DFT results

Sb4S4BrI3 [Pm], As substituting for S (site 3 of 4), 1 in 8 | r2SCAN+rVV10 (remark: doubtful) | net spin magnetic moment per cell: 1 Bohr magnetons
TiO2 [P3221] | SevenNet-l3i5+D3(BJ) (machine-learned potential) | E$_{form}$: -2.93 eV/atom; vs measured: TiO2 (phase not stated): formation enthalpy -939.7 kJ/mol (298.15 K)
3R-TaS$_2$, free-standing 2D crystal, layer count 1 | PBE+D3(BJ) | WF: 5.92 eV; vs measured: TaS2 (P63/mmc): work function 5.6 eV
MoGeSi [I4mm], Sn at the Si position ($\mathrm{Sn_{Si}}$), 1 of 9 replaced | DFT (LDA) | density of states N(E) averaged over approximately E$_F$ ± 0.4 eV: 0.194 states/eV per atom